Simulation summary

Experimentally, GeP (C2/m) has a band gap of 0.9 eV. Calculations on monoclinic GeP (on the r2SCAN+rVV10 structure) with B3LYP (remark: it relaxed far from the starting structure) yield a theoretical minimum direct energy gap of 1.74 eV.